First-principles data

Q: What does HSE06@PBE give for the (110) surface plane of ZnO (space group F-43m) (8.1 Å film)?
A: The ionization energy is 7.48 eV.
As measured, ZnO (P63mc) has an ionisation energy of 7.82 eV (photothreshold).

Q: What does PET-OMat-S (machine-learned potential) give for MnFe2Ni9 (space group P4/mmm)?
A: The bulk modulus is 168 GPa.

Task: estimate the PBE+D3(BJ) result for a sheet of BiSbTe3 (space group C2/m) (1 layer).
Answer: computed smallest direct gap 1.043 eV

Task: estimate the PBEsol result for the (010) surface of TiWAsP (space group Imm2) (9.9 Å film).
Answer: work function 4.58 eV

Q: What does PBE give for LaYO3 (space group P-3m1)?
A: The computed band gap is 3.73 eV.

Q: What does HSE06 give for the (110) surface of rock-salt AgCl (space group Fm-3m) (11.9 Å film)?
A: The electron affinity is 4.18 eV.
As measured, AgCl (Fm-3m) has an electron affinity of 3 eV.

Q: What does PBEsol give for arsenic replacing germanium in Si7Ge (space group Cm) (1 in 4)?
A: The substitution energy is 0.27 eV.

Task: estimate the PBEsol result for chlorine replacing sulfur in CdHgSTe (space group R3m) (1 in 7).
Answer: lattice constant a 4.452 Å, lattice constant c 21.31 Å, mean distance from the doped site to its 4 nearest neighbours 3.028 Å and change in volume per atom 2.718 %

Task: estimate the HSE06 result for SnSb2Se2Te2 (space group R3m).
Answer: computed band gap 0.22 eV

Task: estimate the PET-OMat-S+D3(BJ) (machine-learned potential) result for tetragonal SiS2 (space group I-42d).
Answer: volume 21.3 Å³ per atom
When it is measured, the volume is 21.34 Å³/atom (diffraction).

Q: What does r2SCAN give for a neutral interstitial nitrogen atom in Be5Sc (space group P6/mmm) (36-atom cell, Sc-rich)?
A: The formation energy is -0.34 eV.

Task: estimate the PBEsol+D3 result for a sheet of Sb2Se3 (space group Pnma) (1 layer) (remark: doubtful).
Answer: hole mass (harmonic mean over directions) 0.523 m_e

Q: What does PBE give for tin replacing gallium (next to 4 P) in Ga4P3As (space group Pmm2) (12.5% Sn)?
A: The computed widest gap near the Fermi level is 1.067 eV and the computed gap between filled and empty levels is 0.000 eV.
Experimentally, GaP0.75As0.25 (alloy, F-43m) has a band gap of 2.12 eV (300 K, indirect, single-crystal epitaxial film, optical measurement).

Q: What does PBE+D3(BJ) give for antimony replacing tellurium in W2Se3Te (space group P3m1) (1 in 4) (remark: doubtful: the moment doesn't fit the electron count, so bands are partly filled on this k-mesh)?
A: The net spin moment of the cell is 0.619 μB and the largest spin moment on one atom is 0.071 μB.

Q: What does PBEsol give for Na3TaS4 (space group P-43m)?
A: The computed widest gap near the Fermi level is 3.238 eV and the computed gap between filled and empty levels is 3.238 eV.

Q: What does r2SCAN give for the (100) surface of Cu3SbSe4 (space group I-42m) (5.7 Å film)?
A: The work function is 5.21 eV.

Task: estimate the PBEsol result for a neutral vacant indium site in Mg3ZnIn2 (space group P-62m) (36-atom cell, from the pure elements) (remark: doubtful: it includes the strain energy of another functional's geometry).
Answer: formation energy 0.78 eV

Q: What does r2SCAN give for the (110) surface of chalcopyrite AgGaSe2 (space group I-42d) (4.2 Å film)?
A: The computed band gap is 2.60 eV.
Measurements on bulk AgGaSe2 (I-42d) find a band gap of 1.83 eV.

Task: estimate the LDA result for Bi substituting for Te (next to 4 Cd and 2 Mn) in CdMnTe2 (space group Cmmm) (1 in 16) (remark: doubtful).
Answer: net spin moment of the cell 0.058 μB and largest spin moment on one atom 4.553 μB

Task: estimate the LDA result for PtSe2O5 (space group C2/c) (remark: doubtful).
Answer: hole mass (harmonic mean over directions) 1.084 m_e

Task: estimate the PBE+D3(BJ) result for MgSnO3 (space group Cm) (remark: doubtful: it includes the strain energy of another functional's geometry).
Answer: formation energy -2.11 eV per atom

Task: estimate the PBEsol result for the (100) surface plane of Ni2GeNb (space group Pmmn) (4.0 Å film) (remark: doubtful: it includes the strain energy of another functional's geometry).
Answer: surface energy 2.31 J/m²

Q: What does PBE give for the (11-20) surface of Li2TaSbO6 (space group R-3) (7.8 Å film)?
A: The surface energy is 1.32 J/m².

Task: estimate the SevenNet-l3i5 (machine-learned potential) result for the (111) surface plane of Rh (15.3 Å film).
Answer: surface energy 1.56 J/m²